DFT results

Measurements on Na6Cu9(PO4)8 (P-1) find a volume of 11.40 Å³/atom (diffraction). We ran DFT-r2SCAN on Na6Cu9(PO4)8 [P-1] and found that its volume is 11 Å³/atom.

When MgPdTe [F-43m] is calculated with r²SCAN+rVV10, the volume is 21 Å³/atom.